Simulation summary

At the HSE12 level, a (11-20)-oriented ordered Cd0.75Zn0.25S0.25Te0.75 surface (R3m) (6.6 Å film) shows a calculated E_g of 2.62 eV. According to r2SCAN+D3(BJ)-ATM, Mo-site Na in beta-Mn-type Mo3Al2C (1 in 12) has a substitution energy of 2.01 eV. At the DFT-LDA level, the (100) surface of Ni3Si (I4/mmm) (5.2 Å film) shows a work function Φ of 4.92 eV. According to r²SCAN, Ge substituting for Ni (site 4 of 4) in MnFe8Co3Ni4 (P4mm) (25% Ge) (remark: doubtful) has a total spin magnetic moment of the cell of 30.77 μB. At the r²SCAN level, the (110) surface of Sc4AgCu (P4/mmm) (4.6 Å film) shows an average nearest-neighbor distance of 2.682 Å, a film thickness measured between the outermost atomic centers of 2.320 Å and a smallest interatomic separation of 2.568 Å. According to r²SCAN, θ-Al2O3 (C2/m) has a unit-cell edge length a of 11.80 Å, a unit-cell parameter b of 2.909 Å and a unit-cell edge length c of 5.619 Å. Measurements on it find a = 11.86, c = 5.63 Å (powder, X-ray diffraction, on the paper's own axes). At the rigid-ion Morse (force field) level, ordered Zr0.25Ti0.75SiO4 (C2) (remark: doubtful: it relaxed to a cell whose proportions differ from the given one's by over 8%) shows a Debye characteristic temperature from elastic data of 649.7 K. According to SevenNet-0 (machine-learned potential), TiTaNbIr (F-43m) has a bulk modulus of 238 GPa. According to r²SCAN, a (10-10)-oriented RuCoNi2 surface (R-3m) (5.1 Å film) has a net magnetization of 1.03 Bohr magnetons per atom. According to optB88-vdW+SOC, Ce3CoAlS7 (P6_3) has a N(E) within ~0.4 eV of E_F of 1.629 states/eV per atom, a maximum local spin moment of 1.392 μB and a highest atom-resolved orbital moment m_L in absolute value of 0.765 μB. At the HSE level, a (1 0 0)-oriented InAl2P2As surface (I-4m2) (4.0 Å film) shows an average nearest-neighbor distance of 2.350 Å, a film thickness measured between the outermost atomic centers of 3.832 Å and a smallest interatomic separation of 2.291 Å. According to HSE, Sc4Au3Ge (R-3m) has a N(E) within ~0.2 eV of E_F of 0.369 states/eV per atom. According to r²SCAN, CrB-type LaGa has a unit-cell edge length a of 4.599 Å, a unit-cell parameter b of 11.48 Å, a unit-cell edge length c of 4.250 Å, a mass density of 6.174 g/cm³, an average nearest-neighbor distance of 2.931 Å and a smallest interatomic separation of 2.626 Å. When it is measured, a = 4.493 Å (on the paper's own axes). According to GGA-PBEsol, a (1 0 0)-oriented SrMg6La5 surface (Immm) (8.3 Å film) has a work function Φ of 3.18 eV. According to r2SCAN+D3(BJ), the (11-20) surface of NaLuO2 (R-3m) (9.9 Å film) has a conduction band minimum below the vacuum level of 1.50 eV. At the r2SCAN+SOC level, the (100) surface of BaAu3Ge (I4mm) (11.9 Å film) shows a N(E) within ~0.2 eV of E_F of 0.385 states/eV per atom. At the r²SCAN level, Cs2PdNiH6 (P-3m1) shows a mean atomic volume of 16.8 Å3/atom. According to HSE, Ni substituting for Nb in LiNbO2 (P63/mmc) (1 in 8) (remark: doubtful: it includes the strain energy of another functional's geometry) has a substitution energy of 4.01 eV. At the r²SCAN level, a (0 1 0)-oriented TaVWSi6 surface (Fmm2) (11.9 Å film) shows a surface energy γ of 2.18 J m⁻². According to GGA-PBEsol, LiRhS2 (P-3m1) (remark: doubtful) has a CBM effective mass of 0.60 m_e. According to GGA-PBEsol, a (1 0 0)-oriented TaFeSi surface (Pnma) (12.2 Å film) has a work function Φ of 5.06 eV. According to r²SCAN, a neutral Mg self-interstitial in Mg4As3 (I-43d) (56-atom cell, Mg-rich) has an energy of formation of 0.15 eV. According to GGA-PBEsol, Ru-site Au (site 4 of 4) in Ru4Co9Cu (P3m1) (6.25% Au) has a unit-cell edge length a of 2.570 Å, a unit-cell edge length c of 28.12 Å, a ⟨d_NN⟩ (dopant site, 12-fold coordination) of 2.586 Å and a lattice volume change on a per-atom basis of 0.871 %. According to GGA-PBEsol, Si-site Sb (8-fold site) in CaNi4Si6 (I-42m) (1 in 18) has a substitution energy of 1.01 eV.